[r2SCAN+SOC] TaSnS2Se2 (space group Pm, No. 6), two-dimensional crystal, 1L nanosheet: theoretical band gap = 0.0 eV
[SevenNet-0 (machine-learned potential)] Zn3S2Se (space group R3, No. 146), In(Zn) (site 4 of 4), 1 out of 12: substitution energy = 0.7 eV
[PW91] InAg2AuO2 (space group P21/m): density of states within about 0.4 eV of the Fermi level = 0.144 states/eV per atom
[SevenNet-0 (machine-learned potential)] Ge3Si (space group P3m1, No. 156), V(Ge)[0] (site 4 of 9), Ge-rich environment, 36 atoms per supercell: defect formation energy = 1.4 eV
[GGA-PBEsol] L10 TiGa, Ti(Ga)[0], 32-atom supercell: mean outward shift of the defect site's first shell of neighbours = -0.002 Å, largest shift of a host atom = 0.028 Å
[GGA-PBE] ZrTiN2 (space group C2/m), (100) surface, 6.7 Å film: surface energy = 1.3 J/m2
[HSE] double perovskite Ba2MnMoO6: largest spin moment on one atom = 4.540 μB; vs experiment: ordered moment 4.04 μB (cubic rock-salt-ordered double perovskite, powder, for Mn, neutron diffraction)
[rev-vdW-DF2] CuAlPBr (space group R3m, No. 160): lattice constant a = 3.754 Å, lattice constant c = 20.40 Å, density = 4.030 g/cm³, mean distance to the nearest neighbour = 2.368 Å, mean spacing of the layers = 6.801 Å
[GGA-PBEsol] Ag2ReTcO8 (space group I-4, No. 82): mean electron mass = 1.16 m_e
[GGA-PBE] RuNiSi4 (space group P4/mmm), (101) surface, 12.8 Å film: mean distance to the nearest neighbour = 2.328 Å, distance between the film's outermost nuclei = 10.84 Å, shortest distance between two atoms = 2.277 Å
[PET-OMat-S+D3(BJ) (machine-learned potential)] corundum-type Rh2O3, V(O)[0], Rh-rich environment, 40 atoms per supercell: defect formation energy = 1.8 eV
[PW91] La3YZr4O14 (space group R-3m, No. 166): theoretical band gap = 3.7 eV
[GGA-PBEsol] InGa3P2As2 (space group Cm): shortest distance between two atoms = 2.351 Å
[PBE+D3(BJ)] trigonal Se (space group P3221, No. 154), Sb(Se), 1 out of 27 (remark: doubtful): net spin moment of the cell = 0.154 μB, largest spin moment on one atom = 0.024 μB
[HSE06@PBE] (100)-oriented In2GaP3 surface (space group I-4m2, No. 119), 4.1 Å thin film: electron affinity = 3.6 eV
[PBE+D3(BJ)] WSSe (space group P-3m1): mean electron mass = 0.50 m_e
[GGA-PBE] (101)-oriented LaCuSbO surface (space group P4/nmm, No. 129), 7.6 Å thin film: density of states within about 0.2 eV of the Fermi level = 0.353 states/eV per atom
[HSEsol] ScCu2InO4 (space group P-3m1): theoretical widest gap near the Fermi level = 2.198 eV, theoretical gap between filled and empty levels = 2.198 eV
[TPSS] Nb2W2Se5Te3 (space group P3m1, No. 156), V(Se)[0] (site 3 of 5), 36-atom cell, μi = μi(pure element) (remark: doubtful: it includes the strain energy of another functional's geometry): defect formation energy = 3.5 eV
[MACE-MPA-0 (machine-learned potential)] AuAl (space group Pnma), (001) surface, 9.4 Å film: surface energy = 1.0 J/m2
[PET-OMat-S (machine-learned potential)] Mg4CdS5 (space group Cm, No. 8), V(S)[0] (site 3 of 5), 30-atom cell, μi = μi(pure element): defect formation energy = 4.3 eV
[GGA-PBE] (11-20)-oriented In2PSb surface (space group R3m, No. 160), 8.9 Å thin film: ionization energy = 4.8 eV
[GGA-PBEsol] (11-20)-oriented Ga2AlPAs2 surface (space group P3m1, No. 156), 4.0 Å thin film: surface energy = 0.6 J/m2
[LAK] Sn3GeO8 (space group Immm, No. 71), V(Sn)[0] (site 2 of 2), 24-atom supercell: net spin moment of the cell = 4 μB, largest spin moment on one atom = 0.722 μB
[r²SCAN] (001)-oriented TiSiO4 surface (space group P2/c, No. 13), 8.9 Å thin film: ionization energy = 6.2 eV
[HSE06@PBE] PbCdBr4 (space group P2/m, No. 10), two-dimensional crystal, 1L nanosheet: theoretical smallest direct gap = 4.289 eV
[PET-OMat-S (machine-learned potential)] W, B(i)[0], 32-atom cell, μi = μi(pure element): defect formation energy = 2.2 eV
[MACE-MPA-0 (machine-learned potential)] K3RbSeS4 (space group R3m, No. 160): bulk modulus = 15 GPa
[PBE0@PBE] (100)-oriented HInO2 surface (space group Pmn21, No. 31), 4.9 Å thin film: theoretical smallest direct gap = 4.000 eV; vs experiment: HInO2 (Pmn21): optical gap 3.7 eV (at an unstated temperature, by diffuse reflectance, on a powder)
[r2SCAN+D3(BJ)-ATM] hexagonal LaCl3 (space group P63/m): energy of formation = -2.9 eV/atom; vs experiment: formation enthalpy -1072.2 kJ/mol (298 K)
[LDA] WN (space group P63mc), (10-10) surface, 7.5 Å film: surface energy = 1.8 J/m2
[GGA-PBE] (110)-oriented 3C-SiC surface, hydrogen-terminated film, 10.8 Å thick: distance between the film's outermost nuclei other than H = 9.258 Å, shortest distance between two atoms other than H = 1.874 Å